* Pb3Sn2S3Se2(110) surface (I4mm), 11.8 Å film: DFT (PBEsol) valence band maximum below the vacuum level 4.23 eV
* MgLu2Ge2 (P4/mbm): r²SCAN+SOC N(E) within ~0.2 eV of E_F 0.228 states/eV per atom
* Zr2Sn(100) surface (Pnma), 11.8 Å film: WC N(E) within ~0.2 eV of E_F 1.140 states/eV per atom
* V2GaC (P63/mmc), Mn substituting for Ga, 1 in 8: DFT (r2SCAN) N(E) within ~0.4 eV of E_F 0.560 states/eV per atom, spin polarization ratio near the Fermi energy -3.76 %, total spin moment m_s of the cell 2.403 Bohr magnetons, max. atomic spin moment m_s 3.822 Bohr magnetons
* Ta3WC3 (R3m): AM05 N(E) within ~0.4 eV of E_F 0.402 states/eV per atom
* W4Ag (I4/m), copper-on-silver substitution, 1 in 5: hybrid DFT (HSE06) energy of substitution -0.79 eV
* Cs3Rb2CuSb2 (R-3m): hybrid DFT (HSE06) ΔE_f -0.43 eV atom⁻¹
* YCuO3 (Pbcm), nitrogen-on-oxygen substitution (next to 2 Cu), 1 in 24: DFT (LDA) total spin moment m_s of the cell 1 Bohr magnetons, max. atomic spin moment m_s 0.852 Bohr magnetons
* Nb3GaC2 (P63/mmc), Pb substituting for Ga, 1 in 8: DFT (PBEsol) N(E) within ~0.4 eV of E_F 0.331 states/eV per atom
* Ta5Mo2 (R-3m), (0001) surface, 6.5 Å film: HISS N(E) within ~0.2 eV of E_F 1.043 states/eV per atom
* Cd5HgS3Se3 (Cm), indium-on-cadmium substitution (site 1 of 5), 1 in 15: hybrid DFT (HSE06) theoretical maximum gap around the Fermi energy 1.285 eV, theoretical gap between the highest occupied and lowest unoccupied levels 0.000 eV
* Mo8Cr (I4/mmm): DFT (r2SCAN) cell parameter a 9.357 Å, lattice parameter c 3.125 Å, D_calc 9.950 g/cm³, mean nearest-neighbor separation 2.679 Å, closest atom–atom distance 2.669 Å
* K3ScCl6 (R-3), neutral Cl vacancy, 30-atom cell: WC total spin moment m_s of the cell 1 Bohr magnetons, max. atomic spin moment m_s 0.256 Bohr magnetons
* HgZn2SSe2 (Pm), neutral oxygen in an interstitial position, 24-atom cell, from the pure elements: SevenNet-0 (machine-learned potential) E_form 0.20 eV
* RbMgBi(100) surface (P4/nmm), 9.9 Å film: revTPSS valence band maximum below the vacuum level 3.20 eV
* WCo3Al2(110) surface (P4/mmm), 3.9 Å film: DFT (r2SCAN) surface energy σ 2.45 J/m^2
* Mg2AgGa8 (Cmmm): SOGGA N(E) within ~0.4 eV of E_F 0.356 states/eV per atom
* AuNiBi2 (P-3m1), neutral antisite bismuth on the nickel sublattice, 36-atom cell: DFT (LDA) N(E) within ~0.4 eV of E_F 0.458 states/eV per atom
* Ni2Cu4Al9 (P-3m1), neutral native nickel interstitial, 45-atom cell: BLYP N(E) within ~0.4 eV of E_F 0.232 states/eV per atom
* W3Rh5 (Amm2), neutral antisite rhodium on the tungsten sublattice (site 3 of 3), 32-atom cell: DFT (PBEsol) N(E) within ~0.4 eV of E_F 0.773 states/eV per atom
* MgB2S4(100) surface (I4/m), 13.5 Å film: hybrid DFT (HSE06) valence band maximum below the vacuum level 6.78 eV
* MoB (C2/c), cobalt-on-molybdenum substitution, 1 in 14: DFT (PBEsol) energy of substitution 1.03 eV
* Ca4BiTe2Br (I4/mmm), phosphorus-on-bismuth substitution, 1 in 5: hybrid DFT (HSE06) energy of substitution -0.79 eV
* K2MgGeSe4(001) surface (I-42m), 10.0 Å film: DFT (r2SCAN) valence band maximum below the vacuum level 5.33 eV
* Y2Ni6Al3Tl (C2/m): PET-OMat-S (machine-learned potential) V/N 15.7 Å³ per atom
* natisite-type Na2TiGeO5, neutral vacant titanium site, 36-atom cell: DFT (r2SCAN) (remark: doubtful: differences from other cells or methods may come from unequal k-meshes, smearings or other settings) max. atomic spin moment m_s 1.444 Bohr magnetons
* BaPb2Ti3O9 (Pm), neutral antisite barium on the lead sublattice (site 1 of 2), 30-atom cell: LC-ωPBE theoretical maximum gap around the Fermi energy 8.428 eV, theoretical gap between the highest occupied and lowest unoccupied levels 8.428 eV
* ScGeTe3, I substituting for Te (next to 3 Ge and 3 Sc) in a sheet, 1 in 12: hybrid DFT (HSE06) E_vac − E_F 5.55 eV
* Ru6CoAg (P4/mmm), nickel-on-cobalt substitution, 1 in 4: hybrid DFT (HSE06) energy of substitution -0.30 eV
* tetragonal WO3 (P4/nmm): PET-OMAD-S (machine-learned potential) V/N 13.9 Å³ per atom [measured: volume = 13.83 Å³/atom (diffraction)]
* Mo4Cr3 (I4/mmm), W substituting for Cr (8-fold site), 1 in 15: hybrid DFT (HSE06) energy of substitution -0.88 eV
* CuIn3P2S2 (P-4m2), Pb substituting for In (next to 2 P and 2 S), 1 in 12: DFT (r2SCAN) cell parameter a 4.109 Å, lattice parameter c 11.29 Å, ⟨d⟩ from the doped site to its 4 NNs 2.704 Å, ΔV_atom/V_atom 1.554 %